Sc2ZrZn in No. 123, (110) slab, 6.8 Å thick film; HISS (remark: doubtful: it includes the strain energy of another functional's geometry); surface energy per unit area: 1.47 J m-2
TaSn2S4Se2, two-dimensional crystal; r2SCAN; work function φ: 5.45 eV
Al6Ge5 in No. 167, Pd_Al, substitution level 1/24; MACE-MPA-0 (machine-learned potential); substitutional energy: -0.69 eV
Ti4WGe3 in No. 140, (101) slab, 11.3 Å thick film; PBEsol; surface energy per unit area: 2.12 J m-2
Ta4Mo2Zn3Ga in Amm2; PBEsol; DOS near E_F (about ±0.4 eV): 0.459 states/eV per atom
monoclinic Ba2BiSbO6; MACE-MPA-0 (machine-learned potential); V/N: 16.3 A^3/atom; vs expt.: volume = 15.54 Å³/atom (diffraction)
MnFePdNi in No. 156, (11-20) slab, 5.1 Å thick film; r2SCAN; DOS near E_F (about ±0.2 eV): 0.686 states/eV per atom; spin polarization near E_F: -49.17 %; largest local spin magnetic moment μ_spin: 4.274 μ_B
CaSn2 in R-3m, (11-20) surface, 11.1 Å film; LDA; work function φ: 3.72 eV
PbCl2, (001) slab, thickness ~9 Å, Br replacing the outermost Cl atoms; rev-vdW-DF2; ⟨d_NN⟩: 2.873 Å; out-of-plane distance between the outermost atoms: 8.283 Å; nearest-neighbor distance between a substituted site and the rest of the film: 3.031 Å
Ti3CuAg2Al9 in R3; MACE-MPA-0 (machine-learned potential); heat of formation: -0.05 eV/atom
h-TiAl2, Ru_Al (site 1 of 3), substitution level 1/24; vdW-DF3-opt1 (remark: doubtful: it includes the strain energy of another functional's geometry); substitutional energy: -0.16 eV
NbW5Ga2 in No. 115; PBEsol; DOS near E_F (about ±0.4 eV): 0.330 states/eV per atom; ΔE_mix vs. Pm-3n W3Ga and Pm-3n Nb3Ga: -29.77 meV/atom